According to PBEsol against the same mixture relaxed again, Zr2Co3Ga (P63/mmc) (compare: mixture) has a formation energy with respect to competing phases (PBEsol) of -62 meV atom⁻¹.
At the DFT-r2SCAN level, tetragonal Cu<sub>2</sub>Sc (I4/mmm) shows a r2SCAN square-wire resistivity ρ (w = 8 nm, T = 300 K, any SOC correction included) of 23.6 uOhm cm, a Drude relaxation time at 300 K (r2SCAN, with any spin-orbit correction) of 17.4 fs, a phonon contribution to the resistivity at 77 K from Ziman's formula with the r2SCAN functional and any spin-orbit coupling (SOC) correction of 2.09 uOhm cm, a r²SCAN intraband plasma frequency with spin-orbit coupling correction, if any of 4.70 eV, a phonon-limited TCR at 300 K of 0.362 % per K and a resistivity anisotropy ρ<sub>max</sub>/ρ<sub>min</sub> (r2SCAN, with any spin-orbit correction) of 1.22.
At the r2SCAN+rVV10 level, monoclinic WMgCa<sub>2</sub>O<sub>6</sub> (P2<sub>1</sub>/c) shows a B<sub>0</sub> of 155 GPa.
According to Boltzmann equation in r2SCAN+U, cubic Mo<sub>2</sub>CaO<sub>4</sub> (Fd-3m) has a relative contribution of phonon coherences to the lattice thermal conductivity at 300 K (BTE, r2SCAN+U) of 3.61 % and a mean relative phonon linewidth at 300 K (BTE, r2SCAN+U) of 0.84 %.
At the r2SCAN+rVV10 level, the (221) surface of B2 ScAl (Pm-3m) shows an electron work function of 3.8 eV.
According to DFT-HSE06, trigonal ZnMgSeS (P3m1) (temperature: 300) has a lattice thermal cond. κ<sub>latt</sub> ∥ c (T = 300 K, HSE06, Boltzmann eq.) of 12.87 W/(m·K).
At the r2SCAN+rVV10 level, Ni5ZnAl2 (Pbam) shows a magnetic moment of 0.0 μB/atom.
At the DFT-HSE06 level, rhombohedral ZnCd<sub>4</sub>Se<sub>5</sub> (R3m) shows a theoretical min. direct gap of 1.54 eV.
At the DFT-PBEsol level, tetragonal Zr<sub>2</sub>As<sub>3</sub>Se (P4mm) shows a cell volume per atom of 19 Å3/atom.
According to r2SCAN+U, orthorhombic FeLiF<sub>3</sub> (Cmc2<sub>1</sub>) has a shear modulus of 27 GPa and a Young's modulus of elasticity of 72 GPa.
At the r2SCAN+rVV10 level, orthorhombic In<sub>3</sub>ZnZr<sub>2</sub> (Cmmm) shows a magnetic moment of 0.0 μB/atom.
According to optB86b-vdW, trigonal HfTeSe (P3m1) has a cell volume per atom of 27 Å3/atom.
At the DFT-r2SCAN level, the orthorhombic Au<sub>4</sub>Ag<sub>4</sub>Ba<sub>3</sub> (114) surface (Immm) shows a surface energy σ of 0.6 J m-2.
At the strained cells' levels (r2SCAN, without spin-orbit coupling) level, monoclinic ZrPbO<sub>4</sub> (P2/c) (temperature: 900, bands: hse06, carriers: electrons, doping: 19) shows a CBM deformation potential E<sub>def</sub> of 5.0 eV.
According to DFT-r2SCAN, CdHfO3 (R-3) has a D<sub>calc</sub> of 8.57 g cm⁻³, an energy above the convex hull of competing phases of 25 meV atom⁻¹ and an atomisation energy per atom of 5.95 eV per atom.
According to r2SCAN, with independent particles, L21 GaTaNi<sub>2</sub> has an Im(ñ) of the film at 248 nm of 3.12 and a n (film, λ = 248 nm) of 2.06.
At the DFT-r2SCAN level, the orthorhombic FeTaGe (013) surface (Pnma) shows an electron work function of 4.4 eV.
According to DFT-r2SCAN, Magnéli phase V<sub>5</sub>O<sub>9</sub> has a cell volume per atom of 10 Å3/atom. In experiments on it, the volume is 10.00 Å³/atom (diffraction).
At the DFT-HSE06 level, RbPt2S3 (R-3m) shows a formation energy of -0.8 eV per atom.
According to GW (G₀W₀@r2SCAN), InAlO3 (P63/mmc) (start: r²SCAN) has a theoretical bandgap energy of 4.8 eV.
At the DFT-HSE06 level, 2H-GaP shows a theoretical bandgap energy of 2.2 eV. Experiment gives GaP (wurtzite, P63mc) a band gap of 2.13 eV (nanostructure, 4 K).
At the DFT-r2SCAN level, the (211) surface of A15 Ta3Au (Pm-3n) shows an electron work function of 4.1 eV.
At the DFT-r2SCAN level, Ti8C4N3 (C2/m) shows a shear modulus of 182 GPa and a Young's modulus of elasticity of 439 GPa.
At the ensemble Monte Carlo (on r2SCAN's valleys corrected by HSE06) level, monoclinic In<sub>3</sub>AuO<sub>6</sub> (C2/m) (bands: hse06, direction: fastest, kelvin: 300, field: 300, length: 50) shows an electron v<sub>d</sub>,max of 2.24 10⁷ cm/s, a field required for 90% of maximum electron velocity of 160 kV/cm, a mean electron velocity over the first 50 nm of travel (E = 300 kV/cm) of 2.39 10⁷ cm/s and an electron mobility parallel to the electric field (Monte Carlo) of 340 cm²/(V s).
At the DFT-PBEsol level, orthorhombic In<sub>2</sub>Rb<sub>3</sub>Sb<sub>2</sub> (Immm) (wavelength: 555, thickness: 200) shows a b* of -6, a CIELAB chroma C*<sub>ab</sub> of 6, an α<sub>sol</sub> (flat surface) of 67 %, a T<sub>vis</sub> (daylight, 200 nm thick film) of 0.00 %, an energy width of the hyperbolic regime of 0.36 eV and a reflectance difference between polarizations at 555 nm of 24 points.
At the r2SCAN+rVV10 level, tetragonal InZn<sub>2</sub>LiTe<sub>4</sub> (I-42m) shows a cell volume per atom of 30 Å3/atom.
According to PBEsol, with HSE06's band energies, tetragonal AlCd<sub>2</sub>AgSe<sub>4</sub> (I-42m) has an acoustic scattering fraction of the p-type resistivity ρ<sub>ac</sub>/ρ (nearest 5%) of 5 %, a momentum scattering time of holes of 16 fs, a c-axis hole mobility (tetragonal, trigonal or hexagonal crystal) of 36 cm²/(V s), a μ<sub>h</sub> (best axis, full matrix elements) of 36 cm²/(V s), an absolute value of the Seebeck coefficient S at p = 10¹⁸ cm⁻³ (p-type, same model) of 500 μV/K and a hole density-of-states effective mass (HSE06 bands) of 1.61 m₀.
At the Boltzmann equation in r2SCAN+U level, monoclinic Ti<sub>3</sub>Cu<sub>2</sub>O<sub>8</sub> (C2/m) shows a relative contribution of phonon coherences to the lattice thermal conductivity at 300 K (BTE, r2SCAN+U) of 18.47 % and a mean relative phonon linewidth at 300 K (BTE, r2SCAN+U) of 5.35 %.
At the DFT-r2SCAN level, the (105) surface of SmFe2Ge2 (I4/mmm) shows an electron work function of 3.7 eV.
At the at 0 K, r2SCAN level, orthorhombic In<sub>3</sub>PS<sub>3</sub> (Pmn2<sub>1</sub>) shows a maximum r<sub>ij</sub>^S of 6.95 pm/V, a maximum clamped n³r/ε (ε along the applied field) of 7.57 pm/V and a clamped (n³r)_max of 107.9 pm/V.
At the DD-RSH-CAM with spin-orbit coupling level, orthorhombic Cu<sub>2</sub>SiS<sub>3</sub> (Cmc2<sub>1</sub>) shows a theoretical bandgap energy of 2.8 eV. Experiment gives Cu2SiS3 (Cc) a band gap of 2.56 eV (powder).
At the DFT-HSE06 level, rhombohedral SnSb<sub>2</sub>Te<sub>4</sub> (R-3m) shows a theoretical min. direct gap of 0.29 eV.